When tetrasodium orthosilicate (P-1, triclinic) (uniaxially strained by -1% along [010]) is calculated with DFT (PBE), the volume is 13.2 Å³/atom. As measured, unstrained Na4SiO4 (P-1) has a volume of 12.71 Å³/atom (diffraction).